First-principles data

## hexagonal Sr₂NiAl₂Ga [P6̄m2]
LDA results
average volume per atom: 23 Å^3/atom

## trigonal CdHgSe₂ [P3m1], 4 + 4 superlattice
r²SCAN results
average volume per atom: 29 Å^3/atom

## CaZrO3 [R-3]
MS-PBEl results
average volume per atom: 14 Å^3/atom
experimental value: CaZrO3 (Pm-3m): volume = 12.99 Å³/atom (diffraction)

## CeAg2Cd [Fm-3m]
PBEsol results
average volume per atom: 21 Å^3/atom